Simulation summary

| crystal | space group | lab value | functional | atomic volume [Å³/atom] |
|---|---|---|---|---|
| Mn3Sn | P63/mmc | volume 15.77 Å³/atom (diffraction) | B3LYP | 18.7 |
| orthorhombic perovskite sodium magnesium fluoride | - | volume 11.25 Å³/atom (250 K, diffraction) | BEEF-vdW | 12.0 |